DFT results

Crystal; Symmetry; Theory; Result; experimental value
hexagonal Ce3Al; -; revPBE+D3; magnetization M 0.00 Bohr magnetons per atom; -
cubic Eu; Im-3m, #229; HSE; μ_spin(Eu) 7.26 μ_B; Eu (phase not stated): ordered moment = 5.9 μB (for Eu, 4.2 K, neutron diffraction)
D023 HfAl3; I4/mmm, #139; vdW-DF-cx; "lattice constant a 3.979 Å; c-axis lattice parameter 17.092 Å"; a = 3.99, c = 17.15 Å (X-ray diffraction)
V2AlC MAX phase; P6_3/mmc, #194; HSE06+D3; bulk modulus B 217 GPa; bulk modulus = 201 GPa (powder, synchrotron X-ray diffraction in diamond-anvil cell)
eskolaite (Cr2O3); -; GGA-PBEsol; volume 9.3 Å³/atom; volume = 9.65 Å³/atom (diffraction)
rock-salt YSb; -; DFT-LDA; "shear modulus (isotropic average) 40.2 GPa; isotropic modulus of elasticity E 101 GPa; Poisson's ratio (polycrystalline average) 0.260; single-crystal elastic constant C11 176 GPa; single-crystal elastic constant C12 17.4 GPa; single-crystal elastic constant C13 17.4 GPa"; -
BaV2O6·H2O; P212121; rVV10; formation energy from the elements -2.37 eV atom⁻¹; -
NaCl; -; GGA-PBEsol; "ω_max(Γ) with LO-TO splitting 255 cm-1; LO(Γ) frequency 255 cm-1"; zone-centre LO phonon = 264 cm⁻¹ (NaCl structure, 80 K, inelastic neutron scattering)